Crystal & Symmetry & System & Theory & Remark & Result & measured \\
\hline
AlBN2 & P-4m2 & -3.6% biaxial strain in the (001) plane & DFT-LDA & - & length of lattice vector a 2.677 Å; lattice constant c 4.195 Å; density 3.636 g/cc; average distance from each atom to its closest neighbor 1.651 Å; distance from aluminum to the closest atom in its first coordination shell 1.815 Å; maximum distance from Al to its first-shell neighbors 1.815 Å & - \\
rhombohedral NiCoSi$_4$ (nickel cobalt silicide) & #166 & - & DFT (PBE) & - & atomic volume 13 Å3/atom & - \\
HfZrMoN3 & P3m1 & - & PET-OMat-S (machine-learned potential) & - & E$_{form}$ -1.3 eV atom⁻¹ & - \\
rhombohedral CsLuS$_2$ (cesium lutetium sulfide) & #166 & - & DFT (PBEsol) & - & density 5.760 g/cc; average distance from each atom to its closest neighbor 2.873 Å; length of lattice vector a 3.956 Å; lattice constant c 23.74 Å; mean distance between the cesium site and the 6 closest atoms 3.404 Å & a = 3.98, c = 23.91 Å \\
tetragonal Pt-Li-Zn compound Pt$_2$LiZn & #123 & - & DFT-LDA & - & calculated E$_g$ 0.0 eV & - \\
Sc2AlIn3N6 & P1 & +0.75% biaxial strain in the (010) plane & CHGNet 0.3.0 (machine-learned potential) & - & atomic volume 15 Å3/atom & - \\
rock-salt VN & #225 & - & GFN1-xTB (tight binding) & - & bulk modulus K 158 GPa & VN (B1, Fm-3m): bulk modulus = 268 GPa (film on MgO substrate) \\
trigonal Ga$_5$AlN$_6$ (gallium aluminum nitride) & #157 & +1.5% isotropic strain within the (0001) plane & GFN1-xTB (tight binding) & - & atomic volume 13 Å3/atom & - \\
trigonal Ge$_5$Si$_7$ & #156 & - & PBE+D2 & doubtful: it includes the strain energy of another functional's geometry & E$_{form}$ 0.0 eV atom⁻¹ & - \\
rhombohedral ScInO$_3$ (scandium indium oxide) & #167 & - & DFT (PBE) & - & E$_{form}$ -2.4 eV atom⁻¹ & - \\
orthorhombic Ti-Pd-Cu compound Ti$_2$PdCu & #25 & - & EAM (force field) & - & atomic volume 16 Å3/atom & - \\
orthorhombic AlGaAsSb & #25 & uniaxial strain ∥ [100]: -2% & DFT (PBE) & - & maximum distance from Al to its first-shell neighbors 2.654 Å; mean transverse strain ε$_{trans}$ 0.470 % & - \\